DFT results

formula & space group & case & expt. & functional & remark & result \\
\hline
corundum-type In₂O₃ & R-3c, no. 167 & - & volume 12.61 Å³/atom (diffraction) & PBEsol+D3(BJ) & - & volume 12.8 Å³ per atom \\
B₄N₃P & R-3m, no. 166 & free-standing 2D crystal, 2 layers & - & LDA & - & ionization potential 6.19 eV \\
LiBC5 & Amm2 & - & - & PBE & - & lattice constant a 3.861 Å; lattice constant b 7.646 Å; lattice constant c 4.429 Å \\
Pb2SSe & P4/nmm & (100) surface, 6.4 Å film & - & HSE06@PBE & - & ionization potential 4.89 eV \\
Ag₃Cl₄Cu & P-43m, no. 215 & - & - & PBEsol & - & formation energy -0.40 eV per atom \\
Se₂V & P-3m1, no. 164 & antimony-for-selenium substitution, under +1.5% of biaxial strain in the (0001) plane, 1 in 16 & - & HSE06 & - & largest spin moment on one atom 1.602 μB \\
Bi₂I₂SSe & Pmc2₁, no. 26 & - & - & r2SCAN & - & mean distance from Se to its 3 nearest neighbours 2.815 Å \\
α-OSn & - & free-standing 2D crystal, 1 layer & - & SevenNet-l3i5 (machine-learned potential) & doubtful: it includes the strain energy of another functional's geometry & formation energy -1.26 eV per atom \\